DFT results

Compound, Space group, System, Theory, Theoretical band gap [eV], experimental value
SnZrO3, Pm-3m, started as Pmmm, r2SCANh, 2.70, -
ZrVN2, P4/mmm, -, AM05, 0.00, -
AgBiO2, C2/m, -, AM05, 0.95, -
t-hafnium dioxide, -, +2% biaxial strain in the (110) plane, GGA-PBE, 4.65, unstrained HfO2 (P21/c): band gap 5.9 eV
Cd2ZnSTe2, Imm2, "+2% biaxial strain in the (001) plane, other dimensions held", GLLB-SC, 1.43, -
Na3ScI6, Fm-3m, -, DFT-LDA, 2.04, -
zinc-blende silver(I) iodide, -, -1.5% biaxial strain in the (001) plane, HSE06 hybrid DFT, 2.49, "unstrained AgI (zincblende, F-43m): band gap 2.8 eV"
MgZnSe2, P3m1, -, AM05, 1.64, -